DFT-r2SCAN gives Au3 Cr1 (space group P63/mmc) (spins up-up-down-down) a density of states within about 0.4 eV of the Fermi energy of 0.390 states/eV per atom, a maximum atom-resolved spin moment of 3.576 μB and a magnetic energy difference ΔE vs. the FM-start calculation of -65.41 meV per Cr atom.
N12 gives Fe1 Sn4 (space group P4/mcc) (+1.5% biaxial strain in the (001) plane, other dimensions held) (remark: doubtful) a density of states within about 0.2 eV of the Fermi energy of 0.468 states/eV per atom.
PET-OMat-S (machine-learned potential) gives Ag2Al2STe3 (space group Pc) (P1 order with 42% unlike pairs) a B0 of 43 GPa.
DFT (LDA) gives Al1 Cu2 Ga1 S1 Se3 (space group P1) a computed lowest direct bandgap of 0.734 eV.
PBEsol+SOC gives Co5 Fe3 Mn2 (space group P4/mmm) a density of states within about 0.2 eV of the Fermi energy of 1.405 states/eV per atom, a maximum atom-resolved spin moment of 2.101 μB and a maximum absolute site-resolved orbital moment m_orb of 0.046 μB.
OFR2 predicts that Ga2 Ni2 Sr1 (space group Fddd) has a density of states within about 0.2 eV of the Fermi energy of 0.569 states/eV per atom.
MACE-MPA-0 (machine-learned potential) predicts that As1 Sc4 Se1 Te2 (space group I4/mmm) has a heat of formation of -1.29 eV/atom.
r2SCAN+D3(BJ) gives Mo1 Nb2 Se8 Ta1 (space group Pmm2) a density ρ of 6.941 g/cm3, a mean nearest-neighbour distance of 2.571 Å, an a-axis lattice constant of 3.420 Å, a cell length b of 12.90 Å, a lattice constant c of 5.934 Å and an average of the 6 shortest interatomic distances from the Ta site of 2.581 Å.
PET-OMat-S (machine-learned potential) predicts that ordered Mg0.25Cd0.75Te (space group Pmm2) has a V/N of 35.9 Å^3/atom.
r2SCAN+D3(BJ) predicts that hexagonal GaTe (at 2 GPa) has a V/N of 28.5 Å^3/atom. Experiment gives GaTe (C2/m) at ambient pressure a volume of 29.94 Å³/atom (diffraction).
SevenNet-0+D3(BJ) (machine-learned potential) predicts that Cl4 H1 Li5 (space group I4/mmm) (-1% uniaxial strain along [110]) has a strain energy per atom of 0.300 meV atom⁻¹ and a tension-positive uniaxial stress of -0.659 GPa.
DFT-r2SCAN predicts that Ge3 Si1 V1 W1 (space group C2) has a V/N of 14.5 Å^3/atom.